MnRu2Co (space group #44), lattice fixed to that of MnFe2Co; GGA-PBE; net magnetic moment μ 0.91 Bohr magnetons per atom
tetragonal LaOBiS2, ε_[110] = +1.5%, uniaxial; LDA (VWN); harmonic average of the effective mass of holes over crystal directions 1.677 m_e
CaMg2As2 (space group #164); r2SCAN+D4; bulk modulus B_0 56 GPa
cubic cesium lead fluoride (space group #221), ε_[001] = +1%, uniaxial; CHGNet 0.3.0+D3(BJ) (machine-learned potential); lowest ω_opt(Γ) (< 0 if imaginary) -29.61 1/cm
Hf3ZrN4 (space group #12), ε_[010] = -3%, uniaxial; PET-OMat-S (machine-learned potential); energy relative to the unstrained structure 10.85 meV/atom; σ_uniaxial (tensile > 0) -10.26 GPa
Cd2Zn3S3Se2 (space group R3m), -3% uniaxial strain along [0001]; MACE-MPA-0+D3(BJ) (machine-learned potential); energy relative to the unstrained structure 5.769 meV/atom; σ_uniaxial (tensile > 0) -2.590 GPa
zinc-blende ZnS (space group F-43m), +2% uniaxial strain along [111]; PET-MAD-S 1.6 (machine-learned potential) (remark: without LO-TO splitting); highest-frequency Γ mode without LO–TO splitting 274 1/cm; vs expt.: unstrained ZnS (F-43m): highest zone-centre phonon = 277.5 cm⁻¹ (16 K, Raman scattering)
PtAgCuAl (space group F-43m); MS2; enthalpy of formation -0.31 eV atom⁻¹